Simulation summary

r²SCAN+rVV10 predicts that AgCu3S8 [#148] has a cell volume per atom of 17 A^3/atom.
r²SCAN+rVV10 gives CuHfTaTe5 [#11] a cell volume per atom of 28 A^3/atom.
Experiment gives Co2TiSn (Fm-3m) a volume of 13.96 Å³/atom (diffraction). r²SCAN predicts that Heusler Co2TiSn [#225] has a cell volume per atom of 14 A^3/atom.
r²SCAN gives BaMg2Sn [#63] a cell volume per atom of 31 A^3/atom.
r²SCAN predicts that TaV2C2 [C2/m] has a cell volume per atom of 11 A^3/atom.
r²SCAN+rVV10 predicts that Zr3O7 [#7] has a cell volume per atom of 12 A^3/atom.
r²SCAN gives Mg3SbN [#166] a cell volume per atom of 17 A^3/atom.
r²SCAN+rVV10 predicts that MgCoS2 [P63/mmc] has a cell volume per atom of 16 A^3/atom.